Crystal & Symmetry & System & Method & Atomic volume [Å³/atom] & observed \\
\hline
GeC & P3m1, #156 & -3% biaxial strain in the (0001) plane & GFN1-xTB (tight binding) & 11.8 & - \\
In$_{6}$Ga$_{2}$Te$_{7}$S & Amm2, #38 & at 1 GPa & TPSS & 28.9 & - \\
Ti$_{2}$NbTa$_{2}$C$_{5}$ & R3m, #160 & -1.5% uniaxial strain along [0001] & r2SCAN meta-GGA & 10.7 & - \\
TaNbN$_{2}$ & Cm, #8 & - & PET-OMat-S (machine-learned potential) & 13.2 & - \\
TiOF2 & P4/mmm & - & PET-OMAD-S (machine-learned potential) & 13.9 & - \\
HgZnTe$_{2}$ & P3m1, #156 & - & PET-OMAD-S (machine-learned potential) & 31.2 & - \\
HfGeSi$_{2}$O$_{8}$ & I-4m2, #119 & -1% biaxial strain in the (001) plane & MACE-MPA-0 (machine-learned potential) & 10.1 & - \\
Zr$_{2}$Nb$_{3}$C$_{2}$N$_{3}$ & I4mm, #107 & +3% biaxial strain in the (100) plane & DFT (PBE) & 12.1 & - \\
Ti$_{3}$C$_{2}$Si MAX phase & - & -0.8% biaxial strain in the (0001) plane & CHGNet 0.3.0 (machine-learned potential) & 12.0 & unstrained Ti3C2Si (P63/mmc): volume 12.06 Å³/atom (diffraction) \\
galena (PbS) & Fm-3m & - & DFT (PBEsol) & 25.7 & volume 25.98 Å³/atom (200 K, diffraction) \\
MnP-type WP & - & - & PET-OMAD-S (machine-learned potential) & 14.3 & volume 14.39 Å³/atom (diffraction) \\
CoNi$_{4}$Si$_{10}$ & I4/m, #87 & at 2.5 GPa & GFN1-xTB (tight binding) & 14.4 & - \\
NbP & I4$_{1}$md, #109 & - & RPBE & 16.3 & - \\
Ag$_{9}$In$_{2}$Sn & P-3m1, #164 & - & WC & 18.0 & - \\
B2 WMo & Pm-3m, #221 & - & r2SCAN meta-GGA & 15.7 & - \\
O3-type NaCrO$_{2}$ & - & - & PET-OMat-S (machine-learned potential) & 10.8 & - \\